How well do first-principles methods describe NaBaP3O9 (P212121)?

### Volume
| source | value | notes |
|---|---|---|
| HSE06+D3 | 13.65 Å³/atom | calculated |
| optB88-vdW | 14 Å³/atom | calculated |
| r²SCANh | 14.03 Å³/atom | calculated |
| SCAN | 13.92 Å³/atom | calculated |
| r²SCAN+rVV10 | 13.71 Å³/atom | calculated |
| AM05 | 14.55 Å³/atom | calculated |
| PBEsol | 14.12 Å³/atom | calculated |
| rev-vdW-DF2 | 14.06 Å³/atom | calculated |
| BLYP | 15.32 Å³/atom | calculated |
| LDA | 13.3 Å³/atom | calculated |
| PBE | 14.81 Å³/atom | calculated |
| PBE0 | 14.41 Å³/atom | calculated |
| r2SCAN | 14.08 Å³/atom | calculated |
| HSE06 | 14.43 Å³/atom | calculated |
| lab | 14.02 Å³/atom | diffraction |